Computed values

formula; space group; system; method; remark; result; lab value
B1 lithium chloride; -; at 3 GPa; GGA-PBE; -; hole mass (harmonic mean over directions) 1.258 m_e; -
natrite (sodium carbonate); -; -2.4% biaxial strain in the (001) plane; GGA-PBEsol; -; calculated band gap 3.8 eV; -
SmNi2As2; P4/nmm; -; GGA-PBE; -; energy of formation -0.8 eV per atom; -
HfMoO5; C2/m; -0.8% uniaxial strain along [100]; HSE06@PBE; -; calculated smallest direct gap 3.647 eV; -
Co2NiSi6; P-3m1; -; MS2; doubtful: it includes the strain energy of another functional's geometry; energy of formation -0.3 eV per atom; -
1T-TiSe2; P-3m1; -; TPSS; -; "density of states within about 0.2 eV of the Fermi level 0.297 states/eV per atom; mean Fermi velocity 4.169 10⁵ m/s"; -
Pb2SnTiO6; Pm; -; WC; -; calculated smallest direct gap 1.746 eV; -
MgCdZn4O6; Cm; -1.6% uniaxial strain along [010]; mBJ; -; mean electron mass 0.36 electron masses; -
NaO3Br; P213; on the lattice of NaO3Cl; GGA-PBEsol; -; static permittivity 6; unstrained NaO3Br (P213): static permittivity 5.7 (298 K, constant stress, at 1 kHz)
S; P3221; -3% uniaxial strain along [1-100]; GW (G0W0@PBE); -; calculated band gap 2.8 eV; unstrained S (orthorhombic, Fddd): band gap 2.6 eV
InGaPAs; P3m1; -; r²SCAN; doubtful: it includes the strain energy of another functional's geometry; energy of formation -0.4 eV per atom; -
ZrTiCo2As2; P-4m2; -; PET-OMat-S+D3(BJ) (machine-learned potential); -; bulk modulus 161 GPa; -
Hf2SSe2Te; Cm; +1.2% uniaxial strain along [001]; PBE+D3(BJ); -; "energy relative to the unstrained cell 0.955 meV/atom; uniaxial stress, positive in tension 1.171 GPa"; -
InGa3Al2P6; Cm; -; GGA-PBE; -; calculated band gap 1.4 eV; -
Au2Ag3Pd3In2; Pm; Pm order with 58% unlike pairs; PET-OMAD-S (machine-learned potential); -; volume 17 Å³ per atom; -
Ti2Si3C5; P3m1; -; PET-OMat-S (machine-learned potential); -; bulk modulus 181 GPa; -
CsLuHf2O6; Pmm2; -; GGA-PBEsol; -; energy of formation -3.3 eV per atom; -
Si4Ge3C; P-43m; +3% biaxial strain in the (111) plane; GFN1-xTB (tight binding); -; "density of states within about 0.2 eV of the Fermi level 0.131 states/eV per atom; energy relative to the unstrained cell 20.18 meV/atom; mean in-plane stress, positive in tension 5.300 GPa"; -
TiMoN2; P63/mmc; at 4 GPa; SevenNet-l3i5 (machine-learned potential); without LO-TO splitting; top optical phonon 581 cm⁻¹; -
Y3Ni13C2; P6/mmm; -; GGA-PBE; -; volume 13 Å³ per atom; -
Ga4As3P; P-43m; -; r²SCAN; -; mean electron mass 0.07 electron masses; GaP0.25As0.75 (alloy, F-43m): electron mass 0.15 m_e (5.7e+18 carriers per cm³, 300 K, n-type, reflectivity and Faraday rotation)
HfSnS4; Cmmm; at 1 GPa; PET-MAD-S 1.6 (machine-learned potential); -; volume 22 Å³ per atom; -
rock-salt cadmium oxide; -; -; PET-OMat-S (machine-learned potential); -; "shear modulus (Hill average) 42.27 GPa; Young's modulus (Hill average) 113.8 GPa; elastic constant C11 174.8 GPa; elastic constant C12 96.50 GPa; elastic constant C44 44.48 GPa; Poisson's ratio (Hill average) 0.345"; -
MnSb2F12; P-1; -; r2SCAN+rVV10; -; volume 13 Å³ per atom; volume 14.37 Å³/atom (diffraction)